formula; space group; case; method; remark; result; measured
Ti-V-Co-Bi compound TiVCo2Bi2; P-4m2, #115; -; r2SCAN+rVV10; doubtful; heat of formation -0.06 eV/atom; -
titanium ruthenium antimonide (Ti2Ru3Sb2); R3m, #160; -; PBEsol; doubtful; "⟨ε_∞⟩ 26.95; static refractive index n(0) averaged over directions 5.192"; -
Co-Sn-Pb compound Co2Sn3Pb; Fmm2, #42; P = 8 GPa; LDA; -; mean density of states in a window of roughly ±0.2 eV centred on E_F 0.465 states/eV per atom; -
PdNi2Ga; P4/mmm; -; TM; -; atomic volume 12.2 Å^3/atom; -
Ca-Eu-Zn-Ga compound CaEu5Zn4Ga2; I4/mmm, #139; -; PBEsol; -; "density 6.870 g/cm³; avg. NN distance r_NN 3.152 angstrom; a 5.164 angstrom; c lattice constant 21.77 angstrom; mean bond length at the Ca site for 8-fold coordination 3.155 angstrom; mean bond length at the Eu site for 8-fold coordination 3.156 angstrom"; -
Sr3PBr3; Pm-3m, #221; -; r²SCAN; -; heat of formation -2.16 eV/atom; -
Rb3KN4F2; Cm; -; PBEsol; -; calculated band gap 0.00 eV; -
indium titanium oxide (In2Ti2O7); C2/m, #12; -3% biaxial strain in (001), no Poisson relaxation; HSE06; -; calculated band gap 5.07 eV; -
barium indium oxide (Ba3InO); Pm-3m, #221; +3% biaxial strain in (001), no Poisson relaxation; r²SCAN; -; "avg. NN distance r_NN 3.026 angstrom; minimum first-shell distance around O 2.753 angstrom; maximum distance from O to its first-shell neighbors 2.836 angstrom"; -
Li2MgBrCl3; Amm2, #38; -; r²SCAN; -; atomic volume 20.5 Å^3/atom; -
3R-TaSe2; -; P = 2 GPa; HSE06+D3(BJ); -; "mean density of states in a window of roughly ±0.2 eV centred on E_F 0.597 states/eV per atom; avg. Fermi velocity v_F 3.678 10⁵ m/s"; -
Sc2TeSeH2; P-6m2; -; LDA; -; electron effective mass 0.16 m₀; -
zirconium arsenide (Zr3As4); I-43d, #220; -; r²SCAN; -; lowest q = 0 optical phonon frequency ν_opt (minus sign if imaginary) 96.14 cm-1; -
güggenite (MgCu2O3); -; -; TM; -; mean density of states in a window of roughly ±0.4 eV centred on E_F 0.355 states/eV per atom; -
iron ruthenium boride (FeRuB2); Imm2, #44; -; MACE-MPA-0 (machine-learned potential); -; lowest q = 0 optical phonon frequency ν_opt (minus sign if imaginary) 179.4 cm-1; -
Nb-Pt-Ni compound NbPt2Ni; I-4m2, #119; -; PBEsol; -; atomic volume 14.3 Å^3/atom; -
Mo; -; -; r²SCAN; -; "a 3.155 angstrom; density 10.14 g/cm³; avg. NN distance r_NN 2.732 angstrom; mean bond length at the Mo site for 8-fold coordination 2.732 angstrom"; a = 3.147 Å (body-centred cubic), density = 10.22 g/cm³ (bcc, 293 K)
lithium thallium molybdenum fluoride (LiTlMoF6); P312, #149; -; PET-OMat-S (machine-learned potential); -; "polycrystalline shear modulus in the Voigt-Reuss-Hill approximation 7.84 GPa; Young's modulus (Voigt–Reuss–Hill average) 21.35 GPa; single-crystal elastic constant C11 36.43 GPa; single-crystal elastic constant C12 25.11 GPa; single-crystal elastic constant C13 16.72 GPa; single-crystal elastic constant C33 40.87 GPa"; -
Na2RuO2Cl4; I4/mmm; -; PBEsol; -; "single-crystal elastic constant C33 26.86 GPa; single-crystal elastic constant C44 6.98 GPa; Voigt-Reuss-Hill Poisson ratio ν_VRH 0.280; longitudinal sound speed in the polycrystalline material 3.234 km/s; v_t (polycrystal) 1.788 km/s; θ_D from the mean sound velocity 219.9 K"; -
Pb3Sc4O9; R-3; -; LDA; doubtful: it includes the strain energy of another functional's geometry; heat of formation -2.84 eV/atom; -
sodium tin cadmium telluride (Na2SnCd2Te4); C2/m, #12; -; r²SCAN; -; heat of formation -0.62 eV/atom; -
Nb3Ru4Ag; I4/mmm; on the lattice of Nb3Ru4Cu; PBEsol; -; "ρ_ph(300 K) in the ab plane 40.77 micro-ohm cm; c-axis electron-phonon resistivity at 300 K 44.66 micro-ohm cm; electron-phonon coupling strength λ 0.517; mean free path of electrons at 300 K 13.84 nm"; -
Y2PbSnO6; R-3; -; PET-MAD-S 1.6 (machine-learned potential); -; "polycrystalline shear modulus in the Voigt-Reuss-Hill approximation 51.12 GPa; Young's modulus (Voigt–Reuss–Hill average) 133.7 GPa; single-crystal elastic constant C11 221.6 GPa; single-crystal elastic constant C12 108.3 GPa; single-crystal elastic constant C13 55.44 GPa; single-crystal elastic constant C33 178.4 GPa"; -
Mo-Ru-Ni compound Mo2RuNi; Pmmm, #47; -; MACE-MPA-0 (machine-learned potential); -; heat of formation 0.02 eV/atom; -